Calculated properties

| crystal | symmetry | case | functional | remark | result | observed |
|---|---|---|---|---|---|---|
| Cu2 Sc3 Zn1 | P4/mmm | - | DFT (LDA) | - | mean atomic volume 16.3 Å³/atom | - |
| Ge1 O1 Sc3 | Pm-3m | - | vdW-DF3-opt2 | - | mean atomic volume 16.0 Å³/atom | - |
| NaGaSe2 | I-42d | - | PBEsol+D3 | doubtful: it relaxed to a cell whose proportions differ from the given one's by over 8% | formation energy per atom -0.87 eV atom⁻¹ | - |
| Ga5 Pd1 | P-62m | - | DFT (r2SCAN) | - | direction-averaged ωp 7.539 eV; ħω_p,ab 7.915 eV; c-axis unscreened plasma energy 6.726 eV; (ρλ)_avg over directions 9.685 10⁻¹⁶ Ω m²; ab-plane ρ × λ 9.101 10⁻¹⁶ Ω m²; bulk resistivity × MFP, c direction 11.11 10⁻¹⁶ Ω m² | - |
| Ag4 Hf1 Sc1 | P4/mmm | - | AM05 | - | density of states within about 0.2 eV of the Fermi energy 0.454 states/eV per atom | - |
| L21 TaNi₂Al | - | with the lattice vectors of HfNi₂Al | optB88-vdW | - | density of states within about 0.2 eV of the Fermi energy 0.618 states/eV per atom; ⟨vF⟩ 3.434 10⁵ m/s; highest spin magnetic moment among all atomic sites 0.000 Bohr magnetons | - |
| LaN (lanthanum nitride) | P6₃/mmc | with the lattice vectors of YN | LAK | - | calculated band-gap energy 0.00 eV | - |
| Ca1 In2 Te4 | I4/m | - | DFT (PBEsol) | - | single-crystal elastic constant C13 5.85 GPa; single-crystal elastic constant C33 48.00 GPa; single-crystal elastic constant C44 6.58 GPa; Poisson's ratio from the Hill-averaged bulk and shear moduli 0.254; longitudinal sound velocity vl (polycrystalline) 2.381 km/s; polycrystalline transverse sound velocity 1.369 km/s | - |
| Cu2 Hg1 Pb1 S4 | I-42m | - | PET-OMat-S (machine-learned potential) | - | bulk elastic modulus 58 GPa | - |
| Nb₂C (diniobium carbide) | P-31m | with the lattice vectors of W₂C | DFT (PBEsol) | - | density of states within about 0.2 eV of the Fermi energy 0.475 states/eV per atom | - |
| Ca2 N2 Zn1 | C2/m | - | DFT (PBEsol) | - | wavenumber of the lowest-lying optical phonon at the Brillouin zone centre (negative if imaginary) 111.0 cm-1; κl,avg (300 K) 5.231 W/mK; average lattice thermal conductivity of the isotopically pure crystal at 300 K 5.317 W/mK | - |
| Bi1 Ca2 Cs2 Sb1 | P4mm | - | HISS+SOC | - | wavenumber of the lowest-lying optical phonon at the Brillouin zone centre (negative if imaginary) 40.29 cm-1 | - |
| beta-AuSe | C2/m | - | rVV10 | - | density of states within about 0.2 eV of the Fermi energy 0.127 states/eV per atom | - |
| H5 K1 Na2 Zn1 | Immm | (001)-plane biaxial strain: -1% | DFT (r2SCAN) | - | strain energy per atom 0.595 meV per atom; mean in-plane stress σ∥ (positive = tensile) -0.757 GPa | - |
| Br6 In2 La1 Rb1 | R3 | - | AM05 | doubtful: it includes the strain energy of another functional's geometry | formation energy per atom -1.44 eV atom⁻¹ | - |
| SrSnF6 | R-3 | - | LDA (VWN) | - | calculated Eg^dir 5.533 eV | - |
| Al4 Cu1 Ru3 | P4/mmm | - | PET-OMAD-S (machine-learned potential) | - | single-crystal elastic constant C44 114.7 GPa; Poisson's ratio from the Hill-averaged bulk and shear moduli 0.280; longitudinal sound velocity vl (polycrystalline) 6.350 km/s; polycrystalline transverse sound velocity 3.509 km/s; θD from the mean sound velocity 494.4 K | - |
| YCu3B2 | P6/mmm | - | DFT (r2SCAN) | - | mean atomic volume 11.9 Å³/atom | - |
| C1 Si1 Sn2 | C2 | - | MS0 | - | formation energy per atom 0.55 eV atom⁻¹ | - |
| A15 trichromium silicide | - | - | DFT (LDA) | - | mean atomic volume 10.9 Å³/atom | volume 11.81 Å³/atom (diffraction) |
| Ag1 La1 Y1 | Cmcm | with the lattice vectors of MgLaY | DFT (r2SCAN) | - | electron-phonon coupling strength λ 0.887; mean free path of electrons at 300 K 1.865 nm | - |
| S1 Se3 Si2 | P2₁ | - | HSE06+D3 | - | average nearest-neighbor distance around S (CN = 2) 2.135 angstrom; average nearest-neighbor distance around Se (CN = 2) 2.275 angstrom | - |
| As2 Mg1 Zn2 | P-3m1 | - | DFT (PBEsol) | - | formation energy per atom -0.31 eV atom⁻¹ | - |
| Co4 Ga3 Hf1 | Im-3m | - | RPA@PBEsol | doubtful: it includes the strain energy of another functional's geometry | formation energy per atom -0.27 eV atom⁻¹ | - |